Simulation summary

Crystal  Symmetry  System  observed  Functional  Average volume per atom [Å^3/atom]
orthorhombic PdP₂O₆  #53  uniaxial [100] strain of -1.5%  unstrained PdP2O6 (Pmna): volume = 13.41 Å³/atom (diffraction)  MACE-MPA-0 (machine-learned potential)  15.3